Simulation summary

Q: What does r2SCAN give for Sc2MgRu (space group P4/mmm)?
A: The electrical resistivity due to phonon scattering at 300 K in the direction of highest conductivity, calculated with r²SCAN is 8.73 micro-ohm cm, the r2SCAN electrical resistivity anisotropy ratio (max/min) is 2.7, the resistivity due to phonon scattering at 77 K, calculated with Ziman's formula is 1.92 micro-ohm cm, the r2SCAN relative temperature coefficient of the electron-phonon resistivity, d(ln ρ)/dT, at 300 K is 0.376 % per K, the electron transport lifetime τ_tr at 300 K (Drude model, r2SCAN) is 26.6 fs and the intraband plasma energy at the r2SCAN level is 3.50 eV.

Measurements on KInS2 (C2/c) find a volume of 27.91 Å³/atom (diffraction).
Task: estimate the r2SCAN result for KInS₂ (space group R3̄m).
Answer: average volume per atom 24.0 Å3/atom

Q: What does r2SCAN give for K₂NaP (space group F4̄3m) (temperature: 600, doping: 21)?
A: The peak thermoelectric power factor (PF) for electrons along the most favorable axis at 600 K with a constant relaxation time of 10 fs is 4.8 μW/(cm K²), the hole conductivity effective mass at p = 10²¹ cm⁻³ and 600 K is 3.63 mₑ, the Fermi surface complexity factor at a hole concentration of 10²¹ cm⁻³ and 600 K is 2.9 and the maximum p-type power factor along the best axis at 600 K (τ = 10 fs) is 48.8 μW/(cm K²).

Task: estimate the HSE06 result for alpha-MgSO₄.
Answer: calculated min. direct gap 7.87 eV

Q: What does HSE06 give for Ca₃SbN (space group R3̄m)?
A: The calculated min. direct gap is 1.85 eV and the bandgap calculated with spin–orbit coupling (SOC) is 1.75 eV.

Task: estimate the r2SCAN+rVV10 result for CsAuP (space group Cmce) (remark: without LO-TO splitting).
Answer: maximum zone-center phonon frequency (no LO-TO splitting) 421 1/cm

Q: What does PBEsol, at 300 K with vibrations give for Zr₂SnB₂ (space group R3̄m)?
A: The PBEsol volume at 300 K including vibrational effects is 15.01 Å3/atom.

Task: estimate the r2SCAN+rVV10 result for Cu2ZnSiSe4 (space group Pc).
Answer: average volume per atom 20.9 Å3/atom

Task: estimate the r2SCAN, of the electrons alone, at long wavelengths result for Ca₂GaGeN (space group P2₁/m).
Answer: index of refraction (n) 3.380 and birefringence magnitude 0.900

Task: estimate the r2SCAN+rVV10 result for Lu₂CCl₂ (space group P3m1).
Answer: average electron effective mass 0.65 mₑ

Task: estimate the r2SCAN result for Tl2I3Br (space group P4/mmm).
Answer: ε_∞ 6.25

Q: What does r2SCAN+rVV10 give for BiPoI (space group R3̄m)?
A: The average volume per atom is 39.9 Å3/atom.

Experiment gives MoO2F2 (phase not stated) a formation enthalpy of -1200 kJ/mol (298 K).
Q: What does r2SCAN give for MoO₂F₂ (space group R3m)?
A: The formation enthalpy is -2.40 eV atom⁻¹.

Q: What does r2SCAN give for LiTc₂Rh₃ (space group P6̄m2)?
A: The average volume per atom is 13.8 Å3/atom.

Q: What does r2SCAN give for PdAu₂O₄ (space group I4₁/a)?
A: The net spin moment is 0.00 μB/atom.

Task: estimate the r2SCAN+rVV10 result for Cd2GeS4 (space group I-42m).
Answer: bulk modulus B_0 36 GPa

Task: estimate the r2SCAN result for ThBC (space group Cmcm).
Answer: formation enthalpy -0.53 eV atom⁻¹

Task: estimate the PBEsol result for La₂ReC₂ (space group Pnma).
Answer: ρ 8.71 g/cc and electronic density of states at the Fermi level N(E_F) 0.43 per eV per atom

Q: What does r2SCAN give for BiTaSe₂ (space group P6̄m2)?
A: The average volume per atom is 24.3 Å3/atom.

Q: What does r2SCAN give for ScRhH (space group P4/mmm)?
A: The formation energy ΔE_cp relative to the most competing phases is 48 meV/atom and the electronic density of states at the Fermi level N(E_F) is 0.27 per eV per atom.

Task: estimate the r2SCAN result for Sr₃PbS₄ (space group I4/mmm).
Answer: max(⟨m_e*⟩, ⟨m_h*⟩) 0.30 mₑ

Q: What does r2SCAN+rVV10 give for ordered ZnI₁.₅Cl₀.₅ (space group P222₁)?
A: The average volume per atom is 34.0 Å3/atom.

Task: estimate the r2SCAN with independent particles and HSE06's gap, at long wavelengths result for B2S3 (space group R-3c).
Answer: long-wavelength birefringence in the independent-particle approximation 0.759 and zero-frequency IPA refractive index n(0) 2.32

Task: estimate the a learned potential, on a structure that the potential relaxed and DFT didn't result for Pd₂AgH₂ (space group I4/mmm).
Answer: volume after relaxation with a machine-learning interatomic potential instead of DFT 10.04 Å3/atom, MLFF formation energy E_form of the MLFF-optimised structure without DFT re-optimisation -0.067 eV atom⁻¹ and MLP-predicted formation energy with respect to competing phases for a structure relaxed by the MLP only, without DFT 10 meV/atom